First-principles data

Compound; Space group; System; Functional; Result; measured
LuHfNi₂Ga₄; Amm2; -; r2SCAN; cell volume per atom 15.5 Å³ per atom; -
CaZn₂O₃; Immm; on the lattice of SrZn2O3; PBEsol; computed bandgap 1.02 eV; -
Sc₄In₂GaN₇; I4mm; +2.4% uniaxial strain along [001]; r2SCAN; "unit-cell parameter a 3.188 Å; cell length c 32.32 Å; ρ 5.838 g cm⁻³; average nearest-neighbor distance 2.217 Å; shortest Ga–X distance (X in the first shell) 2.149 Å; distance from Ga to its farthest first-shell neighbor 2.254 Å"; -
body-centered cubic elemental silver; -; +3.6% uniaxial strain along [001]; PBEsol; computed bandgap 0.00 eV; unstrained Ag (Fm-3m): band gap = 0 eV (a metal, no gap)